First-principles data

Ti<sub>2</sub>NbCN<sub>2</sub> (P3m1) / PBEsol / computed band gap 0.00 eV
magnesium cobalt silicide MgCo<sub>6</sub>Si<sub>6</sub> (P6/mmm) / SCAN (remark: doubtful: it includes the strain energy of another functional's geometry) / formation energy per atom -0.42 eV/atom
PbSiGe<sub>2</sub> (P-4m2), atomic ordering with P222 symmetry / r²SCAN (remark: doubtful) / DOS near E<sub>F</sub> (about ±0.4 eV) 0.099 states/eV per atom
CsTlClF<sub>2</sub> (Imm2) / HSE06@PBE / computed E<sub>g</sub>^dir 3.940 eV
SnHfSi2O8 (Imm2), +1.6% biaxial strain in the (001) plane / r²SCAN / direction-averaged hole mass m<sub>h</sub> (harmonic mean) 1.712 m₀ / strain energy 5.403 meV/atom / average in-plane stress (tensile positive) 5.608 GPa
wurtzite cadmium(II) telluride / HSE06@PBE / computed band gap 1.49 eV; vs observed: CdTe (P63mc): band gap 1.47 eV (film, UV-Vis absorption)
Cs<sub>3</sub>ClBr<sub>2</sub> (P-6m2) / LDA / computed E<sub>g</sub>^dir 3.960 eV
zirconium trisulphide (P2<sub>1</sub>/m) / GW (G₀W₀@PBE) / computed band gap 2.00 eV; vs observed: optical gap 2.0 eV (rounded literature value)